Simulation summary

HISS predicts that C2H6S2 in P212121 (+1.5% shear strain between [100] and [010]) has a computed minimum vertical band gap of 6.079 eV and a hole eff. mass (directional harmonic avg.) of 3.270 mₑ.
HSE06 gives cubic Fr<sub>2</sub>PdF<sub>6</sub> in Fm-3m a computed minimum vertical band gap of 4.764 eV and a median photon energy of the optical transitions of 13.02 eV.
HSE06 predicts that monoclinic Sn<sub>2</sub>SeTe in Cm (under uniaxial strain of -0.5% in the [100] direction) has a computed minimum vertical band gap of 1.109 eV.
vdW-DF-C09 gives triclinic C<sub>16</sub>H<sub>4</sub>Cl<sub>4</sub>N<sub>4</sub> in P-1 a computed minimum vertical band gap of 1.620 eV.
HSE06+D3 gives monoclinic BF<sub>2</sub> in P2<sub>1</sub>/c (at 0.5 GPa) a computed minimum vertical band gap of 6.833 eV.
HSE06+D3 predicts that Ge2H4O2SSe in Pc has a computed minimum vertical band gap of 3.660 eV and a hole eff. mass (directional harmonic avg.) of 1.179 mₑ.
HSE12 predicts that monoclinic Pb<sub>3</sub>Sn<sub>2</sub>HgSe<sub>6</sub> in C2/m (remark: doubtful) has a computed minimum vertical band gap of 0.790 eV.
HISS gives tetragonal La<sub>2</sub>O<sub>2</sub>Te in I4/mmm a computed minimum vertical band gap of 3.409 eV.
PBE0 predicts that 3C-SiC (under biaxial strain of +1% in the (111) plane) has a computed minimum vertical band gap of 6.450 eV. In the lab, unstrained SiC (cubic, F-43m) shows a smallest direct gap of 6.0 eV (300 K).
HSE06 gives tetragonal K<sub>5</sub>AgO<sub>2</sub>Se in P4/mmm (under uniaxial strain of +1% in the [001] direction) a computed minimum vertical band gap of 2.811 eV, a hole eff. mass (directional harmonic avg.) of 2.026 mₑ, a strain energy of 0.404 meV/atom and a tension-positive uniaxial stress of 0.445 GPa.
HSE06+D3(BJ) predicts that orthorhombic CuC<sub>2</sub>N<sub>3</sub> in Cmcm (+2.4% [001]/[100] shear strain) has a computed minimum vertical band gap of 3.605 eV and a median photon energy of the optical transitions of 6.981 eV.
LDA gives orthorhombic GeClI in Pnma (with the lattice vectors of SnClI) a computed minimum vertical band gap of 2.067 eV.
DD-r2SCANH predicts that PbZn4S3Se2 in I-4m2 has a computed minimum vertical band gap of 2.309 eV.
vdW-DF gives monoclinic Si<sub>3</sub>Ge<sub>4</sub> in C2/m (at 1 GPa) a computed minimum vertical band gap of 1.233 eV.
HSE06 predicts that orthorhombic ZnGeO<sub>3</sub> in Amm2 has a computed minimum vertical band gap of 3.371 eV.
HSE06+D3 predicts that monoclinic C<sub>4</sub>H<sub>4</sub>N<sub>8</sub>O<sub>2</sub> in P2<sub>1</sub>/c (+2.4% strain along the [001] axis, no transverse cell relaxation) has a computed minimum vertical band gap of 3.601 eV, a hole eff. mass (directional harmonic avg.) of 4.426 mₑ, a strain energy of 0.012 meV/atom and a tension-positive uniaxial stress of 0.556 GPa.
HSE06 gives Ti3Ni3PtP4 in Cm a computed minimum vertical band gap of 1.235 eV.
GW (G0W0@PBEsol) predicts that h-BN in P63/mmc (-1.5% biaxial strain in the (0001) plane) has a computed minimum vertical band gap of 5.288 eV. Experimentally, BN (hexagonal (h-BN), P63/mmc) has a smallest direct gap of 6.45 eV (film, doped, 300 K, photocurrent excitation spectroscopy).
HSE06 gives double perovskite LiLa<sub>2</sub>NbO<sub>6</sub> (under biaxial strain of -2.4% in the (001) plane) a computed minimum vertical band gap of 5.278 eV, a strain energy of 8.241 meV/atom and a ⟨σ<sub>∥</sub>⟩ (tension positive) of -4.191 GPa.
HSE06 predicts that CsAsH in C2/m has a computed minimum vertical band gap of 1.508 eV and a hole eff. mass (directional harmonic avg.) of 0.566 mₑ.
rVV10 gives triclinic C<sub>20</sub>H<sub>18</sub>F<sub>2</sub>N<sub>2</sub>O<sub>4</sub> in P-1 (at 1 GPa) a computed minimum vertical band gap of 1.232 eV.
HSE06 gives cubic BaSiH<sub>6</sub> in Fm-3m a computed minimum vertical band gap of 4.233 eV.
HSE06 predicts that θ-TaN (under biaxial strain of -3.6% in the (10-10) plane) (remark: doubtful) has a computed minimum vertical band gap of 0.651 eV.
HSE06 predicts that monoclinic Ba<sub>2</sub>FeCuO<sub>4</sub> in C2/m (at 4.5 GPa) has a computed minimum vertical band gap of 2.960 eV and a largest atomic spin magnetic moment of 2.622 μ_B.
BEEF-vdW predicts that rhombohedral Pb<sub>5</sub>Zn<sub>2</sub>Se<sub>2</sub>Te<sub>5</sub> in R3m has a computed minimum vertical band gap of 0.672 eV.
r2SCAN predicts that monoclinic MgSn<sub>5</sub>Te<sub>6</sub> in C2/m has a computed minimum vertical band gap of 0.525 eV.
HSE06 gives NaLi2Rh3S6 in R-3 a computed minimum vertical band gap of 2.139 eV and a hole eff. mass (directional harmonic avg.) of 1.467 mₑ.
HSE06 predicts that monoclinic CaZnV<sub>2</sub>O<sub>7</sub> in C2 has a computed minimum vertical band gap of 4.608 eV, an arithmetic mean of the Voigt and Reuss shear moduli of 27.58 GPa, an aggregate Young's modulus Y (VRH) of 75.19 GPa, a ν (Hill average) of 0.363, a speed of sound (longitudinal, polycrystalline) of 5.944 km/s and a speed of sound (shear waves, polycrystal) of 2.757 km/s.
HSE06 predicts that monoclinic Mo<sub>4</sub>S<sub>2</sub>Te<sub>3</sub>Se<sub>3</sub> in Pm has a computed minimum vertical band gap of 1.480 eV.
DD-RSH-CAM gives tetragonal Rb<sub>2</sub>TeAt<sub>6</sub> in I4/m a computed minimum vertical band gap of 2.207 eV.
r2SCAN-L gives B2SbAs in Cm a computed minimum vertical band gap of 0.743 eV.
HSE06+D3 predicts that monoclinic S in C2/c (at 6 GPa) has a computed minimum vertical band gap of 2.437 eV.